First-principles data

compound & space group & case & method & WF [eV] & measured \\
\hline
thorium dodecaboride & Fm$\bar{3}$m, no. 225 & (001) surface plane, film thickness 11.3 Å & r²SCAN+SOC & 4.96 & - \\
NbWMo & - & thin film exposing the (010) face, around 9 Å in thickness, indices relative to the ordered structure's axes, outermost Mo exchanged for Co & PBE & 4.26 & - \\
Ti3Sn & Pm-3m & (111) surface, 4.8 Å film & PBE & 4.24 & - \\
BiSbTe$_{3}$ & - & Pb$_{\mathrm{Bi}}$ center in a sheet, 1 out of 4 & PBEsol & 5.07 & - \\
hcp cadmium metal & - & (0001) surface plane, film thickness 13.2 Å & PBEsol & 4.00 & Cd (P63/mmc): work function = 4.08 eV \\
RuPt & P-6m2 & (11-20) surface, 9.6 Å film & r²SCAN+rVV10 & 4.98 & - \\
face-centered cubic ruthenium metal & - & (001) surface plane, film thickness 7.5 Å & r2SCAN & 4.94 & Ru (P63/mmc): work function = 5.52 eV ((001) face, macroscopic work function) \\
RhPd2 & P-3m1 & (0001) surface, 13.5 Å film & LDA & 5.45 & - \\
Zr$_{2}$TiC$_{3}$ & Immm, no. 71 & (001) surface plane, film thickness 9.7 Å & PBE & 3.04 & - \\
Ti$_{4}$C$_{3}$N & R$\bar{3}$m, no. 166 & (11$\bar{2}$0) surface plane, film thickness 6.0 Å & r2SCAN & 3.48 & - \\
RuNiSi$_{2}$ & P4/mmm, no. 123 & (110) surface plane, film thickness 6.2 Å & PBEsol & 4.83 & - \\
CuSnO$_{2}$ & P4mm, no. 99 & ultrathin sheet, 2 monolayers & PBE+D3(BJ) & 5.12 & - \\
IrPd & P4/mmm & (110) surface, 5.8 Å film & PBEsol & 5.31 & - \\
hexagonal Na3Bi & P63/mmc & (0001) surface, 14.0 Å film & r2SCAN & 3.86 & - \\
WGeSi & - & thin film exposing the (110) face, approximately 9 Å thick, with Sn on the outermost Ge sites & PBEsol & 4.49 & - \\
MgCuAl$_{2}$ & Cmcm, no. 63 & (001) surface plane, film thickness 14.2 Å & PBE & 4.27 & - \\
NiCuSb$_{2}$ & P$\bar{3}$m1, no. 164 & (10$\bar{1}$0) surface plane, film thickness 14.0 Å & AM05 & 4.33 & - \\
α-TiNI & Pmmn & sheet, 2 layers & PBE+D3(BJ) & 5.28 & - \\
elemental silver & R$\bar{3}$m, no. 166 & (11$\bar{2}$0) surface plane, film thickness 7.1 Å & LDA & 4.47 & Ag (phase not stated): work function = 4.64 eV (one particular crystal face) \\
V$_{2}$RhCoGe$_{2}$ & Pmn2$_{1}$, no. 31 & (100) surface plane, film thickness 3.7 Å & vdW-DF-cx & 4.70 & - \\
tantalum(IV) sulfide & R$\bar{3}$m, no. 166 & ultrathin sheet, 2 monolayers & LDA & 5.37 & TaS2 (P63/mmc): work function = 5.6 eV \\
HfZrNbN$_{3}$ & I4mm, no. 107 & (110) surface plane, film thickness 4.5 Å & PBEsol & 2.94 & - \\
ZrTiSi$_{2}$ & Pmc2$_{1}$, no. 26 & (010) surface plane, film thickness 10.3 Å & PBEsol & 3.81 & - \\
MoPb$_{2}$ & P6$_{2}$22, no. 180 & (0001) surface plane, film thickness 7.6 Å & PBE & 4.20 & - \\